Sr2CuZnO4 (space group P4/mmm); r2SCAN; a-axis lattice constant: 3.776 Å; c-axis lattice parameter: 8.889 Å; density: 4.822 g cm⁻³; mean nearest-neighbour distance: 2.004 Å; minimum first-shell coordination distance d_min of Zn: 1.752 Å; d_max from Zn to its first coordination shell: 1.752 Å
TiP2O6F2 (space group P-3m1), +1.5% biaxial strain in the (0001) plane, other dimensions held; rVV10; elastic strain energy: 4.692 meV/atom; mean biaxial stress (tension positive): 3.744 GPa
ZrTe2S6 (space group C2/m); r2SCAN+D3(BJ) (remark: without LO-TO splitting); top zone-centre optical mode: 314 cm⁻¹
Mg2Si2P3Bi (space group C2); PET-OMat-S (machine-learned potential); lowest zone-centre optic mode frequency (negative when imaginary): 72.54 cm⁻¹
Y2ScInN4 (space group P4/mmm), -1.5% biaxial strain in the (001) plane; PET-MAD-S 1.6 (machine-learned potential); V/N: 13.1 A^3/atom
CaAu2Al (space group R-3m); PET-OMAD-S (machine-learned potential); V/N: 20.9 A^3/atom
GaB2As2Sb (space group I-4m2); LDA; V/N: 17.5 A^3/atom
HfAuAgZn (space group F-43m); r2SCAN (remark: without LO-TO splitting); top zone-centre optical mode: 140 cm⁻¹
LaNi4In (space group F-43m); HSE06; V/N: 15.2 A^3/atom
MgAg2SiTe4 (space group I-42m), -1% biaxial strain in the (100) plane; SG4 (remark: without LO-TO splitting); top zone-centre optical mode: 352 cm⁻¹
BeCd2ZnSe4 (space group R3m); LDA; calculated E_gap: 0.75 eV
CuAl2 (space group P21/m); r2SCAN; V/N: 14.2 A^3/atom [measured: CuAl2 (I4/mcm): volume = 14.96 Å³/atom (diffraction)]
BeCd2S2Se (space group I-4m2); HSE06; calculated E_gap: 2.31 eV
CaTiNiAs2 (space group I-4m2); r2SCAN; ΔEf: -0.95 eV/atom
CsKCd2Cl4Br2 (space group I4/mmm); rev-vdW-DF2; harmonic average of the effective mass of holes over crystal directions: 0.533 mₑ; G_VRH: 14.79 GPa; Hill-averaged Young's modulus: 38.44 GPa; largest normal-mode wavenumber at the simulation cell's Brillouin-zone center: 260.4 cm⁻¹; VRH Poisson's ratio: 0.300; longitudinal sound velocity vl (polycrystalline): 3.688 km s⁻¹
Cu2Al (space group I4/mmm); optB88-vdW; lowest zone-centre optic mode frequency (negative when imaginary): 169.1 cm⁻¹
hcp Al (space group P63/mmc), +1.6% uniaxial strain along [0001], other dimensions held; vdW-DF2; DOS near EF (about ±0.2 eV): 0.432 states/eV per atom; mean Fermi velocity ⟨vF⟩: 15.29 10⁵ m/s; stress along the uniaxial loading direction (positive for tension): 1.222 GPa
Sn2TeSe5S (space group Cm); LDA; largest normal-mode wavenumber at the simulation cell's Brillouin-zone center: 271.6 cm⁻¹
SrZnO2 (space group Cmcm); rigid-ion Morse (force field); lowest zone-centre optic mode frequency (negative when imaginary): -38.94 cm⁻¹
HfZrTa2Si2 (space group Fmm2); r2SCAN; electrical resistivity at 300 K: 27.1 μΩ·cm
NbCuNi6 (space group Cmmm), -2% biaxial strain in the (001) plane; r2SCAN (remark: without LO-TO splitting); top zone-centre optical mode: 297 cm⁻¹
In2Al2N3Sb (space group Pm), +1.5% biaxial strain in the (100) plane; r2SCAN; a-axis lattice constant: 5.828 Å; lattice parameter b: 3.562 Å; c-axis lattice parameter: 6.540 Å; density: 5.473 g cm⁻³; mean nearest-neighbour distance: 2.050 Å; minimum first-shell coordination distance d_min of N: 1.853 Å
MoAgNi2 (space group Pmm2); MACE-MPA-0 (machine-learned potential); ΔEf: 0.24 eV/atom
LiScPb2O6 (space group R3), +0.8% uniaxial strain along [11-20]; r2SCAN+rVV10; elastic strain energy: 0.377 meV/atom; stress along the uniaxial loading direction (positive for tension): 1.219 GPa